{"compound": "SrAg2GaSn", "space_group": "I4mm", "method": "HSE06", "formation energy [eV/atom]": -0.34}
{"compound": "MgC2", "space_group": "#136", "system": "under biaxial strain of +0.8% in the (110) plane", "method": "PBEsol", "lowest optical phonon at the zone centre (negative if imaginary) [cm⁻¹]": -114.2, "mean electronic relative permittivity": 4.271, "long-wavelength refractive index (mean over directions)": 2.067}
{"compound": "IrPt", "space_group": "Pm-3m", "method": "LDA", "volume [Å³/atom]": 14.7}
{"compound": "tetragonal BaTiO3", "space_group": "P4mm", "method": "WC", "volume [Å³/atom]": 12.7, "expt.": "volume 12.86 Å³/atom (diffraction)"}
{"compound": "FrBiF6", "space_group": "#148", "method": "SOGGA", "lowest optical phonon at the zone centre (negative if imaginary) [cm⁻¹]": 48.79, "mean electronic relative permittivity": 2.376, "long-wavelength refractive index (mean over directions)": 1.542, "birefringence (extraordinary less ordinary index)": 0.006}
{"compound": "LuCoF6", "space_group": "#148", "method": "PBEsol", "magnetic moment [μB/atom]": 0.50}
{"compound": "Sr2CuO3", "space_group": "#71", "method": "MS1", "volume [Å³/atom]": 14.8, "expt.": "volume 14.54 Å³/atom (diffraction)"}
{"compound": "CaMnRhP2", "space_group": "#119", "system": "under uniaxial strain of -0.5% in the [100] direction", "method": "MACE-MPA-0 (machine-learned potential)", "remark": "without LO-TO splitting", "highest zone-center phonon [cm-1]": 323}
{"compound": "K2NaOI", "space_group": "P4/mmm", "method": "SevenNet-l3i5 (machine-learned potential)", "remark": "without LO-TO splitting", "highest zone-center phonon [cm-1]": 299}
{"compound": "In2Al3P4As", "space_group": "#160", "method": "HSE12s", "calculated smallest direct gap [eV]": 1.841, "hole mass (harmonic mean over directions) [m_e]": 0.292}
{"compound": "AuCuGa2Te4", "space_group": "#121", "method": "PET-OMAD-S+D3(BJ) (machine-learned potential)", "shear modulus (Hill average) [GPa]": 16.87, "Young's modulus (Hill average) [GPa]": 46.24, "elastic constant C11 [GPa]": 72.17, "elastic constant C12 [GPa]": 52.08, "elastic constant C13 [GPa]": 52.96, "elastic constant C33 [GPa]": 75.83}
{"compound": "VW", "space_group": "#65", "method": "r²SCAN", "lattice constant a [Å]": 3.090, "lattice constant b [Å]": 4.430, "lattice constant c [Å]": 4.266, "density [g/cm³]": 13.35, "mean distance to the nearest neighbour [Å]": 2.634, "mean distance from W to its 8 nearest neighbours [Å]": 2.667}
{"compound": "HfZr3O", "space_group": "#221", "method": "rSCAN", "volume [Å³/atom]": 18.6}
{"compound": "MgAgSeSO6", "space_group": "#8", "method": "r²SCAN", "density [g/cm³]": 3.972, "mean distance to the nearest neighbour [Å]": 1.700, "lattice constant a [Å]": 8.237, "lattice constant b [Å]": 5.323, "lattice constant c [Å]": 6.480, "β of the conventional cell [°]": 93.35}
{"compound": "Ni2Ag3", "space_group": "#166", "method": "PBEsol", "remark": "doubtful", "largest spin moment on one atom [μB]": 0.245}
{"compound": "SiCl3", "space_group": "R-3", "method": "HSE06+D3", "volume [Å³/atom]": 31.6}